crystal & symmetry & case & method & result & measured \\
\hline
Pt2Mn3Fe5 & R-3m & - & GGA-PBE & heat of formation 0.06 eV atom⁻¹ & - \\
FeLa2NaO6 & R-3 & - & PBE0 & computed band gap 3.52 eV & - \\
rock-salt ZnO & Fm-3m & +0.5% biaxial strain in the (001) plane & HSE06 & computed band gap 2.66 eV & unstrained ZnO (P63mc): band gap 3.24 eV (powder, diffuse reflectance) \\
TiSnPb2O6 & P4mm & -1.2% uniaxial strain along [110] & GGA-PBE & cell parameter a 5.632 angstrom; c-axis length 4.377 angstrom; density ρ 8.096 g/cc; average nearest-neighbor distance 2.059 angstrom; shortest Pb–neighbor distance in the first coordination shell 2.542 angstrom; d_max from Pb to its first coordination shell 2.881 angstrom & - \\
CrMg6LiO8 & P4/mmm & - & GGA-PBEsol & density ρ 3.766 g/cc; average nearest-neighbor distance 2.030 angstrom; cell parameter a 4.156 angstrom; c-axis length 8.495 angstrom; average Cr-site bond length (6 nearest neighbors) 2.034 angstrom & - \\
wurtzite GaAs & P63mc & -1.6% uniaxial strain along [1-100] & Tersoff (force field) & lowest zone-center optical phonon frequency (negative if imaginary) 93.38 cm^-1 & - \\
Ti2Si3C5 & P3m1 & -0.5% uniaxial strain along [0001] & GGA-PBEsol & cell parameter a 3.172 angstrom; c-axis length 12.95 angstrom; density ρ 3.532 g/cc; average nearest-neighbor distance 1.916 angstrom; shortest Si–neighbor distance in the first coordination shell 1.857 angstrom; d_max from Si to its first coordination shell 1.928 angstrom & - \\
InAlAsBi & R3m & - & GGA-PBE & bulk modulus 43 GPa & - \\